First-principles data

Q: What does PBEsol give for NbW3 in Immm?
A: The density of states N(E) averaged over approximately E_F ± 0.2 eV is 0.379 states/eV per atom, the average Fermi velocity is 8.121 10⁵ m/s, the Hill shear modulus is 129.2 GPa, the Hill-averaged Young's modulus is 336.9 GPa, the polarization-averaged intraband plasma energy is 7.150 eV and the (ρλ)_avg over directions is 9.301 10⁻¹⁶ Ω m².

As measured, SnS (Pnma) at ambient pressure has a volume of 24.31 Å³/atom (diffraction).
Task: estimate the optB88-vdW result for herzenbergite (SnS) (at 1 GPa).
Answer: V/N 24 Å^3/atom

Task: estimate the PBEsol+DMFT result for TiAgAl6 in P4/mmm.
Answer: maximum long-time d-shell magnetic moment in the paramagnetic phase 0.199 μ_B, instantaneous d-shell moment (maximum over sites) 1.679 μ_B and quasiparticle mass enhancement factor m*/m_b 1.074

Task: estimate the r2SCAN result for intermetallic NbRuIrCu in Pmmm.
Answer: V/N 14 Å^3/atom

Q: What does PET-MAD-S 1.6 (machine-learned potential) give for intermetallic Sr2RhZn in Amm2 (remark: without LO-TO splitting)?
A: The highest optical phonon frequency at Γ is 206 cm-1.

In experiments on TiSi2 (Fddd), a = 4.8, b = 8.268, c = 8.552 Å (diffraction, on the paper's own axes). In experiments on unstrained TiSi2 (C54, Fddd), the density is 4.12 g/cm³ (calculated from lattice constants, X-ray).
Task: estimate the r2SCAN result for C54 TiSi2 in Fddd (-2.4% uniaxial strain along [100]).
Answer: a 4.662 Å, b-axis length 8.240 Å, c-axis length 8.567 Å, crystal density 4.200 g/cc, average nearest-neighbor distance 2.524 Å and shortest Si–neighbor distance in the first coordination shell 2.513 Å

Q: What does PBEsol give for ordered Mg0.5Zn0.5RhN in P4/mmm (remark: without LO-TO splitting)?
A: The highest optical phonon frequency at Γ is 748 cm-1.

Task: estimate the TPSS result for GeSi11 in P-4m2 (remark: doubtful).
Answer: average electron effective mass 0.26 m_0

Q: What does SG4 give for Al3BP4 in Amm2?
A: The formation energy per atom is -0.3 eV/atom.

Task: estimate the r2SCAN result for BaAu3Si (barium gold silicide) in I4mm.
Answer: formation energy per atom -0.6 eV/atom

Task: estimate the HSE06 result for intermetallic MgZn8 in I4/mmm.
Answer: theoretical E_gap 0.0 eV

Q: What does MS-B86bl give for ordered Sc2P0.5As0.5Bi in P2/m (at 1.5 GPa)?
A: The theoretical E_gap is 0.0 eV.

Q: What does PBEsol give for intermetallic Mn2PtNi9 in P-3m1?
A: The V/N is 11 Å^3/atom.

Task: estimate the LDA (VWN) result for MgVI4 (magnesium vanadium iodide) in R-3m (+3.6% uniaxial strain along [11-20]).
Answer: max. atomic spin moment m_s 2.704 μ_B

Q: What does HISS+SOC give for Pb3Sn3S2Se4 in P-3m1 (+2.25% uniaxial strain along [1-100])?
A: The E(ε) − E(0) is 2.853 meV atom⁻¹ and the uniaxial tensile stress (negative in compression) is 1.252 GPa.

Task: estimate the SCAN result for Ta3TiSi8 (tantalum titanium silicide) in C222 (remark: doubtful: it includes the strain energy of another functional's geometry).
Answer: formation energy per atom -0.4 eV/atom